{"compound": "Hf2 S3 Se3 Zr1", "space_group": "P3m1", "system": "under 2 GPa pressure", "method": "optB86b-vdW", "mean atomic volume [Å³ per atom]": 22}
{"compound": "Nb5Zn intermetallic", "space_group": "P-62m", "method": "optB86b-vdW", "mean atomic volume [Å³ per atom]": 18}
{"compound": "CdHg2ZnTe4 (cadmium mercury zinc telluride)", "space_group": "P3m1", "method": "r2SCAN+SOC", "mean atomic volume [Å³ per atom]": 34}
{"compound": "FrYS2 (francium yttrium sulfide)", "space_group": "P6_3/mmc", "method": "r²SCAN", "mean atomic volume [Å³ per atom]": 30}
{"compound": "KFeF6 (potassium iron fluoride)", "space_group": "R-3m", "method": "GGA-PBEsol", "mean atomic volume [Å³ per atom]": 14}
{"compound": "Li2WO4 (lithium tungsten oxide)", "space_group": "Fd-3m", "experiment": "Li2WO4 (C2/c): volume 10.36 Å³/atom (diffraction)", "method": "PET-MAD-S 1.6 (machine-learned potential)", "mean atomic volume [Å³ per atom]": 11}
{"compound": "Ga2 Se2 Te1", "space_group": "I4_1md", "system": "uniaxial strain ε = +0.5% along [001]", "experiment": "unstrained Ga2 Se2 Te1 (I41md): volume 28.26 Å³/atom (diffraction)", "method": "HSE", "mean atomic volume [Å³ per atom]": 30}
{"compound": "BiSeBr", "space_group": "P21/m", "method": "vdW-DF3-opt2", "mean atomic volume [Å³ per atom]": 32}
{"compound": "Ag1 Cd1 Ga1 S1 Se2", "space_group": "P1", "method": "HSE", "mean atomic volume [Å³ per atom]": 25}
{"compound": "As2 B5 P2 Sb1", "space_group": "R3m", "method": "r²SCAN", "mean atomic volume [Å³ per atom]": 14}
{"compound": "As1 La6 P3 Se2", "space_group": "C2", "system": "(100)-plane biaxial strain: +1.6%", "method": "GGA-PBEsol", "mean atomic volume [Å³ per atom]": 28}
{"compound": "As2 Si2 Ta1 Ti1", "space_group": "P4mm", "method": "GGA-PBEsol", "mean atomic volume [Å³ per atom]": 16}
{"compound": "La2BiO2", "space_group": "I4/mmm", "method": "r2SCAN+D3(BJ)", "mean atomic volume [Å³ per atom]": 23}
{"compound": "ScAgAlSn intermetallic", "space_group": "Pmmm", "method": "PET-OMat-S (machine-learned potential)", "mean atomic volume [Å³ per atom]": 20}
{"compound": "Cd2 Hg1 S3 Se1 Zn1", "space_group": "Pm", "method": "GGA-PBEsol", "mean atomic volume [Å³ per atom]": 24}
{"compound": "Cd3In3P3SeS2", "space_group": "Cm", "method": "r²SCAN", "mean atomic volume [Å³ per atom]": 26}
{"compound": "MoIr7", "space_group": "Fm-3m", "method": "GFN1-xTB (tight binding)", "mean atomic volume [Å³ per atom]": 16}
{"compound": "RhAl3S6 (rhodium aluminum sulfide)", "space_group": "R-3", "system": "uniaxial strain ε = -0.8% along [0001]", "method": "r2SCAN+SOC", "mean atomic volume [Å³ per atom]": 17}
{"compound": "Mn4Zn3GaGe4 (manganese zinc gallium germanide)", "space_group": "Amm2", "method": "GGA-PBEsol", "mean atomic volume [Å³ per atom]": 14}
{"compound": "Sn4PbSe5 (tin lead selenide)", "space_group": "I4/m", "system": "under 8 GPa pressure", "method": "SOGGA", "mean atomic volume [Å³ per atom]": 24}
{"compound": "Ag2 Al2 S1 Se3", "space_group": "C2", "method": "r2SCAN+rVV10", "mean atomic volume [Å³ per atom]": 23}
{"compound": "Mg4NiRh intermetallic", "space_group": "Cmmm", "system": "(010)-plane biaxial strain: -2%", "method": "r²SCAN", "mean atomic volume [Å³ per atom]": 16}
{"compound": "HfPt2 intermetallic", "space_group": "I4/mmm", "method": "BLYP", "mean atomic volume [Å³ per atom]": 18}
{"compound": "4H-SnS2", "space_group": "P6_3mc", "method": "LDA", "mean atomic volume [Å³ per atom]": 22}
{"compound": "As1 N1 O1", "space_group": "Cc", "method": "LDA", "mean atomic volume [Å³ per atom]": 14}
{"compound": "Ti4PtZn", "space_group": "Cmmm", "method": "HSE", "mean atomic volume [Å³ per atom]": 16}
{"compound": "ScAuZnIn intermetallic", "space_group": "F-43m", "method": "r2SCAN+rVV10", "mean atomic volume [Å³ per atom]": 18}
{"compound": "F1 I1 O1 Pb2", "space_group": "Cmme", "method": "r²SCAN", "mean atomic volume [Å³ per atom]": 24}
{"compound": "Pb5SnS5Te", "space_group": "P3m1", "system": "-2% biaxial strain in the (11-20) plane", "method": "r2SCAN+rVV10", "mean atomic volume [Å³ per atom]": 28}
{"compound": "Al2 In3 Sb1 Te6", "space_group": "C2/m", "method": "PET-MAD-S 1.6 (machine-learned potential)", "mean atomic volume [Å³ per atom]": 30}
{"compound": "Cs2MoOF5", "space_group": "I4mm", "system": "-3.6% biaxial strain in the (001) plane", "method": "PET-OMat-S+D3(BJ) (machine-learned potential)", "mean atomic volume [Å³ per atom]": 21}
{"compound": "cubic Y2O3", "experiment": "volume 14.90 Å³/atom (295 K, diffraction)", "method": "SevenNet-l3i5 (machine-learned potential)", "mean atomic volume [Å³ per atom]": 15}